Simulation summary

trigonal ordered NbS1.25Se0.75 (P3m1, no. 156) by r²SCAN+D3(BJ) (remark: without LO-TO splitting) → top optical phonon 387 cm⁻¹
orthorhombic SrAg2GaZn intermetallic (Imm2, no. 44) by PBEsol → computed band gap 0.0 eV
CaZrP2O8 (C2/m) by PBEsol → mean electron mass 1.52 electron masses
La2BiO2 (I4/mmm), +1.6% biaxial strain in the (001) plane by SevenNet-l3i5 (machine-learned potential) → volume 24 Å³ per atom
trigonal RbLi2ScP2 (rubidium lithium scandium phosphide) (P-3m1, no. 164) by AM05 → energy of formation -0.8 eV per atom
tetragonal ordered In0.75Ga0.25N (I-42m, no. 121), +1% equibiaxial strain in (001) by HSE06 → computed smallest direct gap 0.907 eV
hexagonal RbAgSe (rubidium silver selenide) (P63/mmc, no. 194), lattice parameters set to KAgSe values by HSE06 → mean distance to the nearest neighbour 2.924 Å, mean distance from the Rb site to its 12 nearest neighbours 3.520 Å
MoPt3Al2 (P4/mmm), on the lattice of MoRu3Al2 by HSE06 → computed band gap 0.0 eV
monoclinic GeSiN2O (Cm, no. 8), +1.5% biaxial strain in (001), no Poisson relaxation by TASK → computed band gap 5.1 eV
cubic ordered Ta0.5Nb0.5W (Fm-3m, no. 225) by optB88-vdW → lowest optical phonon at the zone centre (negative if imaginary) 158.0 cm⁻¹
Ti2Sn2O7 (C2/m) by r2SCAN → hole mass (harmonic mean over directions) 0.416 m_e, shear modulus (Hill average) 44.14 GPa, Young's modulus (Hill average) 116.5 GPa, Poisson's ratio (Hill average) 0.320, longitudinal speed of sound in a polycrystal 5.964 km/s
h-BN (P63/mmc, no. 194), +1.2% equibiaxial strain in (0001) by LDA → volume 9 Å³ per atom [lab value: unstrained BN (P63/mmc): volume = 9.04 Å³/atom (diffraction)]
tetragonal B4P2AsSb (P-4m2, no. 115) by optB86b-vdW → volume 14 Å³ per atom
rhombohedral InGeTe2 (R-3m, no. 166), +3% biaxial strain in (0001), no Poisson relaxation by HSE06 → computed band gap 0.0 eV
monoclinic CdZnMgSe2Te (Cm, no. 8) by HSE06 → density 4.780 g/cm³, mean distance to the nearest neighbour 2.575 Å, lattice constant a 22.41 Å, lattice constant b 4.289 Å, lattice constant c 7.464 Å, β of the conventional cell 109.2 °
rhombohedral Ba2CuSi (barium copper silicide) (R3m, no. 160) by r2SCAN → volume 37 Å³ per atom
rhombohedral Ba2AgP (barium silver phosphide) (R-3m, no. 166) by r2SCAN → volume 39 Å³ per atom
tetragonal Y2TiNbGe2 (yttrium titanium niobium germanide) (P-4m2, no. 115) by PBEsol (remark: doubtful: two programs disagree under PBEsol) → density of states within about 0.2 eV of the Fermi level 0.812 states/eV per atom
orthorhombic GaAl2As3 (gallium aluminum arsenide) (C222, no. 21) by PBEsol → energy of formation -0.4 eV per atom
2H-AlCuO2 (P63/mmc, no. 194), -3.6% equibiaxial strain in (11-20) by r2SCAN → lowest optical phonon at the zone centre (negative if imaginary) 47.97 cm⁻¹, mean electronic relative permittivity 5.310, long-wavelength refractive index (mean over directions) 2.304 [lab value: unstrained AlCuO2 (R-3m): electronic permittivity = 3.6 (single crystal, along c, refractive index from interference fringes)]
2H-SiC, -0.75% equibiaxial strain in (11-20) by r2SCAN → volume 10 Å³ per atom [lab value: unstrained SiC (P63mc): volume = 10.34 Å³/atom (diffraction)]
cubic Ca3GaN (calcium gallium nitride) (Pm-3m, no. 221) by vdW-DF3-opt1 (remark: without LO-TO splitting) → top optical phonon 311 cm⁻¹
BaBO3 (P1), at 3 GPa by PBEsol (remark: without LO-TO splitting) → top optical phonon 1408 cm⁻¹
rhombohedral GaAlSrB2O7 (R3, no. 146), +1.5% equibiaxial strain in (0001) by HSE06 (remark: without LO-TO splitting) → top optical phonon 1280 cm⁻¹
tetragonal Ca4PSbO (I4mm, no. 107) by HSE06 → computed band gap 1.9 eV
tetragonal AgCsH2I4 (I422, no. 97) by HSE06 → energy of formation -0.4 eV per atom
HfTiNi2Ge4 (P4mm) by PBEsol+DMFT → largest lasting moment of a d shell in the paramagnet 0.152 μB, largest instantaneous moment of a d shell 1.624 μB, mass enhancement of the quasiparticles 1.224
orthorhombic TaAl5 intermetallic (Amm2, no. 38) by HSE03 → density of states within about 0.2 eV of the Fermi level 0.336 states/eV per atom
triclinic Lu3AgO6 (lutetium silver oxide) (P-1, no. 2) by HSE06 → computed smallest direct gap 2.663 eV
orthorhombic WMoIrCo intermetallic (Pmmm, no. 47), lattice parameters set to WMoIrPt values by PBEsol → density of states within about 0.2 eV of the Fermi level 0.700 states/eV per atom, mean Fermi velocity 4.919 10⁵ m/s, largest spin moment on one atom 0.000 μB
monoclinic ordered Si0.5Ge2.5P4 (Cc, no. 9) by HSE06 → volume 21 Å³ per atom
monoclinic Al3GaP3Sb (Cm, no. 8), under 4 GPa by PET-OMat-S (machine-learned potential) (remark: without LO-TO splitting) → top optical phonon 439 cm⁻¹